Computed values

CrIn (space group Fd-3m) | HISS | V/N: 20.2 Å³ per atom
O8Pb5Sn3 (space group Cm) | r2SCAN | V/N: 19.5 Å³ per atom
C3N6Y2 (space group C2/m), (001) in-plane biaxial strain of +2.4% | PBEsol | V/N: 13.0 Å³ per atom
CsGd4O8Rb3 (space group R-3m) | MACE-MPA-0 (machine-learned potential) | V/N: 18.5 Å³ per atom
cubic SrTiO3 (space group Pm-3m) | mBEEF | V/N: 12.0 Å³ per atom; vs experiment: volume = 11.91 Å³/atom (diffraction)
NbS4Se2Sn2 (space group C2/m), (001) in-plane biaxial strain of -1.5% | r2SCAN+D3(BJ)-ATM | V/N: 23.1 Å³ per atom
Br3PbTl (space group Pnma) | PBEsol | V/N: 32.0 Å³ per atom
Fe2SbZr (space group P6_3/mmc) | AM05 (remark: not the ground state) | V/N: 15.5 Å³ per atom
GaNi2Ru (space group P4/mmm) | LDA | V/N: 11.6 Å³ per atom
La2HfO2 (space group I4/mmm) | HSE06 | V/N: 26.0 Å³ per atom
MgCdZn4Te6 (space group P3m1) | PBEsol | V/N: 29.9 Å³ per atom
B19 AuTi (space group Pmma), P = 10 GPa | MACE-MPA-0 (machine-learned potential) | V/N: 16.0 Å³ per atom; vs experiment: AuTi (Pm-3m) at ambient pressure: volume = 17.23 Å³/atom (diffraction)
Al5RhZr (space group P4/mmm) | AM05 | V/N: 16.7 Å³ per atom
CoPt2Cu3 (space group Pmmm), +1% biaxial strain in the (001) plane | EAM (force field) | V/N: 12.4 Å³ per atom
Al6NiPtTi4 (space group Imm2) | r2SCAN+rVV10 | V/N: 15.0 Å³ per atom
B2Br3I3 (space group P-6), P = 3 GPa | PBEsol+D3(BJ) | V/N: 26.4 Å³ per atom
Cr5V3 (space group Im-3m) | PBEsol | V/N: 11.7 Å³ per atom
F4MnZn (space group P1) | PET-OMat-S (machine-learned potential) (remark: not the ground state) | V/N: 12.8 Å³ per atom
Cl6Cs2Ta (space group P-3m1) | MACE-MPA-0 (machine-learned potential) | V/N: 33.1 Å³ per atom; vs experiment: Cl6Cs2Ta (Fm-3m): volume = 30.10 Å³/atom (200 K, diffraction)
Cd2SnS3 (space group Immm) | PET-OMAD-S (machine-learned potential) | V/N: 20.9 Å³ per atom
GaAl2P3 (space group Cc), +1% uniaxial strain along [100] | HSE06 | V/N: 20.5 Å³ per atom
Hf2O8TiZr (space group Pm), uniaxial strain ∥ [001]: +3% | PBEsol | V/N: 19.7 Å³ per atom
α-CdP2, (100) in-plane biaxial strain of +2% | PBEsol | V/N: 23.4 Å³ per atom; vs experiment: unstrained CdP2 (Pna21): volume = 23.07 Å³/atom (diffraction)
alpha-Mg2O7V2, uniaxial strain ∥ [010]: -1% | LDA | V/N: 11.4 Å³ per atom; vs experiment: unstrained Mg2O7V2 (P21/c): volume = 11.74 Å³/atom (diffraction)